Computed values

formula & space group & method & result & experimental value \\
\hline
BiAgLi2 & No. 216 & r2SCAN+rVV10 & volume 19 Å³ per atom & volume = 19.10 Å³/atom (diffraction) \\
NbLi6NaO6 & No. 166 & HSE06 & theoretical band gap 5.3 eV & - \\
Ni4BaGe4 & No. 87 & r²SCAN & density 7.37 g/cm³; energy above competing phases 83 meV/atom; cohesive energy 4.34 eV/atom; states at Fermi level 0.42 per eV per atom & - \\
KCN & No. 44 & r²SCAN & formation energy -0.4 eV per atom & KCN (cubic, Fm-3m): formation enthalpy = -114 kJ/mol, or -0.394 eV/atom \\